First-principles data

PBEsol gives CdY2O4 [Cmcm, orthorhombic] an energy of formation of -2.78 eV per atom.
CHGNet 0.3.0 (machine-learned potential) gives LaNi2P2 [I4/mmm] (at 6 GPa) (remark: without LO-TO splitting) a top optical phonon of 288 cm⁻¹.
r2SCAN predicts that Ra2YAsO6 [Fm-3m, cubic] has an energy of formation of -2.74 eV per atom.
r2SCAN gives Co3NiAl4 [Im-3m, cubic] a net moment of 0.21 μB per atom.
Experimentally, RbZn2BO3Cl2 (R32) at ambient pressure has a = 4.961, c = 27.221 Å (single crystal, 293 K, single-crystal X-ray diffraction). r2SCAN predicts that RbZn2BO3Cl2 [R32] (at 1.5 GPa) has a lattice constant a of 4.958 Å, a lattice constant c of 26.16 Å, a density of 3.095 g/cm³, a mean distance to the nearest neighbour of 1.893 Å, a shortest distance from O to its first shell of neighbours of 1.371 Å and a longest distance from O to its first shell of neighbours of 1.371 Å.
mBEEF predicts that SnPb3S3Se [Pmmm, orthorhombic] has a volume of 26.9 Å³ per atom.
PBEsol gives HfTi2Au [P4/mmm] (on the lattice of HfZr2Au) a lowest optical phonon at the zone centre (negative if imaginary) of 46.70 cm⁻¹.
HSE06 predicts that Pb3GeSe4 [R-3m, rhombohedral] (constrained to the Pb3SnSe4 lattice) has a calculated smallest direct gap of 0.640 eV.
N12 gives CaZnAsH [R-3m, rhombohedral] a mean electron mass of 0.44 electron masses.
r2SCAN gives Lu4Ti2MgZnN2 [I4/mmm, tetragonal] a lowest optical phonon at the zone centre (negative if imaginary) of -35.63 cm⁻¹.
r2SCAN+SOC predicts that ZrTa2Al4 [I4/mmm] has a volume of 17.4 Å³ per atom.
rVV10 predicts that InGeS [R-3m, rhombohedral] has a bulk modulus of 37 GPa.